DFT results

Task: estimate the r²SCAN result for RbCsO [F-43m].
Answer: E_f -1.07 eV/atom

Q: What does HSEsol+SOC give for W3V2C5 [Amm2]?
A: The near-Fermi-level density of states (DOS, window half-width ≈ 0.2 eV) is 0.466 states/eV per atom.

In experiments on HgCd4Te5 (alloy, F-43m), the band gap is 1.05 eV (300 K, optical transmission).
Q: What does HSE06 give for HgCd4Te5 [R3m]?
A: The computed band gap is 1.01 eV.

Task: estimate the r²SCAN result for MoNiSi2 [P4/nmm] (on the lattice of TiNiSi2).
Answer: mean nearest-neighbour (NN) spacing 2.411 Å and ⟨d⟩ from the Mo site to its 12 NNs 2.723 Å

Q: What does HISS give for MnPb [P213]?
A: The near-Fermi-level density of states (DOS, window half-width ≈ 0.2 eV) is 0.538 states/eV per atom, the DOS spin polarization near EF is -31.12 % and the largest atomic spin magnetic moment is 4.626 μB.

Task: estimate the LDA (VWN) result for GaCdIr2 [P4/mmm].
Answer: near-Fermi-level density of states (DOS, window half-width ≈ 0.2 eV) 0.322 states/eV per atom and average Fermi velocity 7.389 10⁵ m/s

Task: estimate the PBEsol result for MgCa4Se5 [R-3m].
Answer: ΘD (elastic) 336.8 K

Task: estimate the MACE-MPA-0 (machine-learned potential) result for IrCa3C4 [C2/m].
Answer: E_f -0.25 eV/atom